First-principles data

## BaFScSi (space group P4/nmm)
HISS results
lowest optical phonon at the zone centre (negative if imaginary): 62.21 cm⁻¹

## As$_{2}$Br$_{2}$O$_{6}$Ti (space group P$\bar{3}$)
HSE06+D3(BJ) results
remark: doubtful: the cells may differ in a second way, such as a distortion that only some of them made, so their differences needn't come from the stated change
computed smallest direct gap: 3.521 eV

## NiAgIn4 (space group P4/mmm), at 6 GPa
BLYP results
volume: 22.5 Å³/atom

## GdO$_{4}$Sr (space group Cm)
TM results
remark: doubtful: the cells may be in different spin or electronic states, so their differences needn't come from the stated change
net moment: 1.00 μB/atom

## Al$_{2}$SiTi (space group I4/mmm)
HISS+SOC results
lowest optical phonon at the zone centre (negative if imaginary): 219.8 cm⁻¹

## Hf$_{2}$N$_{2}$Se (space group P6$_{3}$/mmc)
HSE06 hybrid DFT results
lowest optical phonon at the zone centre (negative if imaginary): 51.80 cm⁻¹

## tricopper silicide (Cu$_{3}$Si) (space group P6$_{3}$/mmc)
PET-MAD-S 1.6 (machine-learned potential) results
energy relative to the I4/mmm structure: -23.41 meV/atom

## CuLu$_{3}$Sb$_{2}$Te$_{2}$ (space group P$\bar{4}$m2)
GGA-PBEsol results
remark: without LO-TO splitting
top optical phonon: 171 cm-1

## CuTiY (space group P4/nmm)
GGA-PBEsol results
elastic constant C44: 34.89 GPa
Poisson's ratio (Hill average): 0.328
longitudinal speed of sound in a polycrystal: 4.804 km/s
transverse speed of sound in a polycrystal: 2.430 km/s
elastic Debye temperature: 301.1 K

## carbon diselenide (CSe$_{2}$) (space group Cmce)
HSE06+D3 results
lattice constant c: 9.485 Å
density: 2.844 g/cm³
mean distance to the nearest neighbour: 1.688 Å
shortest distance from C to its first shell of neighbours: 1.688 Å
longest distance from C to its first shell of neighbours: 1.688 Å

## AlGa$_{2}$SbTe$_{3}$ (space group Cm)
GGA-PBEsol results
remark: without LO-TO splitting
top optical phonon: 355 cm-1

## AlGaN$_{4}$Sc$_{2}$ (space group Pmmm)
DFT-LDA results
remark: doubtful: the gap is so narrow that the bands may be inverted
mean electron mass: 0.25 m_e

## Fe$_{3}$Nb$_{2}$Sn$_{2}$ (space group R3m)
r2SCAN meta-GGA results
mean electron mass: 0.39 m_e

## GeMg$_{2}$O$_{6}$Sn (space group R3)
optPBE-vdW results
transverse speed of sound in a polycrystal: 4.053 km/s
elastic Debye temperature: 606.1 K

## SrLaZnIn (space group F-43m)
GGA-PBEsol results
density of states within about 0.2 eV of the Fermi level: 0.731 states/eV per atom
mean Fermi velocity: 3.037 10⁵ m/s
shear modulus (Hill average): 23.08 GPa
Young's modulus (Hill average): 58.44 GPa
elastic constant C11: 62.37 GPa
elastic constant C12: 31.17 GPa

## Al$_{6}$AsInP$_{6}$ (space group R3m)
revPBE0 results
lowest optical phonon at the zone centre (negative if imaginary): 44.56 cm⁻¹

## N$_{6}$Nb$_{2}$Ta$_{3}$Ti (space group R32)
GGA-PBEsol results
remark: without LO-TO splitting
top optical phonon: 678 cm-1

## chalcopyrite copper indium telluride
PET-OMAD-S (machine-learned potential) results
elastic constant C44: 25.79 GPa
highest zone-centre vibration of the computed cell: 181.5 cm⁻¹
Poisson's ratio (Hill average): 0.333
longitudinal speed of sound in a polycrystal: 3.467 km/s
transverse speed of sound in a polycrystal: 1.735 km/s
elastic Debye temperature: 187.0 K
experimental value: Poisson's ratio = 0.313, longitudinal speed of sound = 3.516 km/s (polycrystal, 295 K, ultrasonic pulse-echo), transverse speed of sound = 1.85 km/s (at room temperature, by ultrasonic pulse-echo, on a polycrystal), Debye temperature = 195 K (chalcopyrite)

## PPdY (space group P6$_{3}$/mmc), biaxially strained by +1% in the (0001) plane
HISS results
remark: doubtful: the k-mesh, or the interpolation on it, may be too coarse
density of states within about 0.2 eV of the Fermi level: 0.226 states/eV per atom

## CdMgO$_{3}$Zn (space group P$\bar{3}$m1), ε = -3% along [0001], all other strain components zero
GGA-PBEsol results
remark: doubtful
mean electronic relative permittivity: 4.968
long-wavelength refractive index (mean over directions): 2.229

## Li$_{3}$PSe$_{3}$Te (space group Cm), biaxially strained by -0.75% in the (100) plane
r2SCAN meta-GGA results
remark: without LO-TO splitting
top optical phonon: 429 cm-1

## In$_{2}$N$_{4}$ZnZr (space group Pm)
WC results
remark: doubtful: it includes the strain energy of another functional's geometry
energy of formation: -0.43 eV/atom

## Bi$_{4}$CaMg$_{5}$ (space group P$\bar{3}$m1)
r2SCAN meta-GGA results
density: 5.726 g/cm³
mean distance to the nearest neighbour: 2.974 Å
lattice constant a: 4.702 Å
lattice constant c: 15.11 Å
mean distance from the Bi site to its 7 nearest neighbours: 3.061 Å

## Ir$_{3}$Sc (space group Pm$\bar{3}$m), keeping the TiIr$_{3}$ lattice
GGA-PBEsol results
lowest optical phonon at the zone centre (negative if imaginary): 146.1 cm⁻¹